DFT results

Li3Ga2 (space group R-3m) was studied in r²SCAN, where its r2SCAN electron-phonon resistivity at 300 K in the lowest-resistivity direction equals 11.17 μΩ·cm, its resistivity anisotropy ρ_max/ρ_min (r2SCAN) equals 1.41, its Ziman resistivity ρ_e-ph at T = 77 K (r²SCAN) equals 1.77 μΩ·cm, its phonon-limited temperature coefficient of resistivity α (r2SCAN, 300 K) equals 0.38 % per K, its r2SCAN Drude scattering time τ at 300 K equals 12.2 fs and its r2SCAN plasma frequency equals 5.70 eV.
CsCl-type LuPd (wavelength: 633, thickness: 10) was studied in PBEsol, from the optical spectrum, where its ħω_p (Drude) equals 6.97 eV.
ZrTc2Sn (space group Fm-3m) was studied in isotropic Eliashberg theory in PBEsol, where its T_c (isotropic Migdal–Eliashberg) equals 1.8 K.
Ba2Zn3Se (space group R-3m) was studied in r2SCAN+rVV10, from the optical spectrum, where its ħω_p (Drude) equals 4.24 eV.
Within HSE, Ba2BiScO6 (space group Fm-3m) is found to have a cell volume per atom of 15 A^3/atom.
Er4Mg3Mo (space group I4/mmm) was studied in r²SCAN, where its ρ equals 6.99 g/cm3 and its density of states at the Fermi level equals 0.951 per eV per atom.
In the lab, Nb2InC (P63/mmc) shows a density of 8.3 g/cm³ (theoretical density from lattice parameters). Within r²SCAN, niobium indium carbide MAX phase is found to have a ρ of 8.21 g/cm3, a formation energy ΔE_cp relative to the most competing phases of -59 meV per atom, an atomisation energy per atom of 6.24 eV/atom and a density of states at the Fermi level of 0.42 per eV per atom.
Tm4IrHg2Cd (space group P4/mmm) was studied in r²SCAN, where its formation energy equals -0.6 eV/atom.
LiCu3Ga2 (space group P-3m1) was studied in r²SCAN, where its cell volume per atom equals 13 A^3/atom.
Within isotropic Eliashberg theory in PBEsol, LiPtAl2 (space group Fm-3m) is found to have a T_c (isotropic Migdal–Eliashberg) of 0.0 K.
Within HSE, BaPbSn2O6 (space group R3) is found to have a calculated bandgap energy of 2.6 eV.
TlCaI3 (space group Cmcm) was studied in r2SCAN+rVV10, where its ρ equals 5.33 g/cm3, its formation energy ΔE_cp relative to the most competing phases equals -7 meV per atom and its atomisation energy per atom equals 3.19 eV/atom.
Within anisotropic Eliashberg theory in PBEsol, HfZr2N3 (space group P-3m1) is found to have a superconducting transition temperature from anisotropic Eliashberg theory of 7.9 K.
Within r²SCAN, NiZn (space group I41/amd) is found to have a magnetization M of 0.0 Bohr magnetons per atom.
Within r²SCAN, Li2BiSb (space group Fm-3m) (wavelength: 300, thickness: 10) is found to have a smallest principal plasma frequency ħω_p of 9.57 eV, a lowest plasmon energy of 3.90 eV, a transparency bandwidth above the lowest plasmon energy of 0.07 eV, a R(300 nm) of 7 %, a Q_LSP (−ε′/ε″) at 300 nm of 0.00 and a L* of 99.
Nb4BCS2 (space group P-3m1) was studied in r²SCAN, where its formation energy equals -1.0 eV/atom.
lead hafnate (space group R3m) was studied in r2SCAN, for one domain at 0 K, where its unsigned longitudinal piezoelectric modulus d in the c direction equals 5.1 pC/N.
As measured, CdTe (F-43m) has a volume of 34.01 Å³/atom (diffraction). zinc-blende cadmium telluride was studied in PBE0, where its cell volume per atom equals 35 A^3/atom.
Within phonons alone in r2SCAN, at 300 K, NaSn5 (space group P-421m) is found to have an electron λ_mfp (300 K, r2SCAN) of 11.9 nm.
LaTaF8 (space group P-4) was studied in r²SCAN, where its cell volume per atom equals 12 A^3/atom.
Ba(N3)I (space group I4/mmm) was studied in HSE, where its calculated bandgap energy equals 4.7 eV.
Within r²SCAN, rubidium hexafluorozirconate (space group P-3m1) is found to have a formation energy of -3.7 eV/atom.
LiVWO6 (space group R3) was studied in at 0 K, r2SCAN+rVV10, where its max. clamped EO coefficient r_ij equals 30.74 pm/V, its clamped Pockels figure of merit n³r maximised over direction equals 392.5 pm/V and its highest ratio of constant-strain n³r to relative permittivity along the field equals 18.59 pm/V.
Within r2SCAN+rVV10, NbSeS3 (space group P1) is found to have a m_e* of 0.57 m0.